HSE12 run on Ag3PSe4 (Pmn21), ε_biax = +3% in the (001) plane finished: calculated energy gap = 1.62 eV
HSE06@PBE run on tin carbide (P3m1) finished: calculated energy gap = 1.62 eV
DFT-LDA run on Ga4Al4P5As3 (P3m1) finished: calculated energy gap = 0.91 eV
DD-r2SCANH run on LiAgAlInS4 (I-4), sheared by +0.75% between the [001] and [100] axes finished: calculated energy gap = 3.66 eV
HSE06 hybrid DFT run on ordered Mg0.4Cd0.6Se (I-4m2) finished: calculated energy gap = 2.20 eV
r2SCAN meta-GGA run on TaNb5C6 (R32), -1.5% biaxial strain in the (0001) plane finished: calculated energy gap = 0.00 eV
PBEsol+DMFT run on manganese chromium silicide Mn2CrSi (I4/mmm) finished: calculated energy gap = 0.00 eV
DFT-LDA run on Mn2NiSi (I4/mmm) finished: calculated energy gap = 0.00 eV
vdW-DF-C09 run on ordered ZrS1.25Te0.75 (Pm), with the lattice vectors of Pt4S5Te3 finished: calculated energy gap = 0.00 eV
TPSS run on lithium ruthenium oxide Li5RuO4 (C2/m) finished: calculated energy gap = 0.68 eV
SCAN run on L12 Fe3Ga, under uniaxial strain of -1% in the [110] direction finished: calculated energy gap = 0.00 eV
HSE06 hybrid DFT run on barium bismuth oxide Ba2Bi2O5 (P21/c), under uniaxial strain of +0.75% in the [010] direction finished: calculated energy gap = 2.91 eV
HSE06+D3 run on C16H4F6P2O2 (P-1) finished: calculated energy gap = 2.19 eV
r2SCAN meta-GGA run on copper gold sulfide Cu3AuS2 (R32), under uniaxial strain of +1.5% in the [0001] direction finished: calculated energy gap = 1.30 eV
r2SCAN meta-GGA run on Y3Rh2Au intermetallic (P4/mmm) finished: calculated energy gap = 0.00 eV
DFT (PBEsol) run on lanthanum chromium carbide LaCrC2 (Amm2), under an applied pressure of 8 GPa finished: calculated energy gap = 0.00 eV
DD-RSH-CAM run on barium strontium iodide Ba2SrI6 (P-62m), under uniaxial strain of -1.6% in the [11-20] direction finished: calculated energy gap = 4.49 eV
GW (G0W0@PBE) run on lithium nitride (P6/mmm), ε_biax = -2.4% in the (0001) plane finished: calculated energy gap = 1.79 eV; vs experimental value: unstrained Li3N (P6/mmm): band gap = 2.2 eV (300 K)
LMBJ run on barium gold hafnium selenide BaAu2HfSe4 (I222), with the lattice vectors of BaAg2HfSe4 finished: calculated energy gap = 0.80 eV
HSE06+D3(BJ) run on C6H8P8S8 (C2/m), under an applied pressure of 3 GPa finished: calculated energy gap = 0.00 eV
HSE06 hybrid DFT run on SbAlPAs (I41md) finished: calculated energy gap = 0.00 eV
PBEsol+SOC run on L12 lanthanum tristannide finished: calculated energy gap = 0.00 eV; vs experimental value: band gap = 0 eV (a metal, no gap)
DFT-LDA run on zirconium platinum antimonide ZrPtSb (Pnma) finished: calculated energy gap = 0.00 eV
HSE06 hybrid DFT run on zinc-blende magnesium selenide (F-43m), sheared by +2.25% between the [001] and [110] axes finished: calculated energy gap = 3.53 eV; vs experimental value: unstrained MgSe (zinc blende, F-43m): band gap = 4.05 eV (300 K)